{"compound": "MgMn₄S₃Se₂", "space_group": "R3m, rhombohedral", "system": "in the MgCd₄S₃Se₂ lattice", "method": "LDA", "largest on-site spin moment [μB]": 4.747}
{"compound": "L12 Ni3Fe", "space_group": "Pm-3m", "system": "+4.5% biaxial strain in the (111) plane", "method": "HSE", "atomic volume [Å³ per atom]": 12, "lab value": "unstrained Ni3Fe (Pm-3m): volume 11.14 Å³/atom (diffraction)"}